Compound, Symmetry, Case, Method, Remark, Result, observed
HgZnSTe, I212121, -, Stillinger-Weber (force field), -, bulk modulus B_0 65 GPa, -
Pb5SSeTe3, R3m, -, r2SCAN meta-GGA, without LO-TO splitting, highest phonon wavenumber at q = 0 (without LO–TO splitting) 189 cm^-1, -
CsRbTe, P4/nmm, -, HSE06 hybrid DFT, -, calculated bandgap 2.60 eV, -
orthorhombic ordered Ba0.5Sr0.5ZrO3, #44, -, HSE06 hybrid DFT, -, calculated smallest valence-to-conduction band gap at the same k-point 5.119 eV, -
tetragonal TlZnCsCl4, #107, -, rMS-RPBEl, doubtful, directionally averaged hole effective mass (harmonic mean) 3.074 m_e, -
Cd3Zn3SeTe5, P3m1, +1% uniaxial strain along [0001], r2SCANh, -, calculated bandgap 1.23 eV, -
rhombohedral ordered ZnS0.25Se0.5Te0.25, #160, -, PET-OMAD-S (machine-learned potential), without LO-TO splitting, highest phonon wavenumber at q = 0 (without LO–TO splitting) 223 cm^-1, -
tetragonal Ni2ZrCd, #123, -, TPSS, -, formation energy -0.22 eV atom⁻¹, -
Heusler SnPd2Sc, #225, +2% strain applied along the [001] axis, DFT (PBEsol), -, "ρ_ab (phonon-limited, 300 K) 54.90 uOhm cm; 300 K lattice-scattering resistivity along c 50.83 uOhm cm; λ_e-ph 0.768; electron mean free path at 300 K 3.282 nm", "unstrained SnPd2Sc (Fm-3m): electron–phonon coupling constant = 0.52 (polycrystal, by McMillan's formula, inverted McMillan formula from Tc and the Debye temperature); unstrained SnPd2Sc (Fm-3m): resistivity = 86.38 μΩ cm (polycrystal, 300 K, ac van der Pauw four-probe)"
cubic SrBa2SeO6, #225, -, DFT (PBEsol), -, calculated bandgap 2.74 eV, -
rhombohedral BeMn3Ta2, #166, -, DFT-LDA, -, "near-Fermi-level density of states (DOS, window half-width ≈ 0.2 eV) 1.164 states/eV per atom", -
NbVRh2Pt2Zn2, C222, -, PBEsol+DMFT, -, largest long-lived d-shell local moment in the paramagnetic state 0.980 μ_B; maximum equal-time d-shell moment 2.064 μ_B; effective mass enhancement 1.655, -
trigonal Al2Ga3BAs6, #156, -, DFT-LDA, -, lowest ω_opt(Γ) (< 0 if imaginary) 40.41 cm^-1, -
cubic Zr3HfCN3, #221, -, DFT (PBEsol), -, Hill-averaged Poisson ratio 0.234; longitudinal wave velocity of the polycrystalline aggregate 7.507 km s⁻¹; polycrystalline transverse sound velocity 4.423 km s⁻¹; Debye temperature (elastic) 639.1 K, -
orthorhombic CuAgAu, #44, -, r2SCAN meta-GGA, -, calculated bandgap 0.00 eV, -
tetragonal WCaS4, #88, -, DFT (PBEsol), -, lowest ω_opt(Γ) (< 0 if imaginary) 36.07 cm^-1, -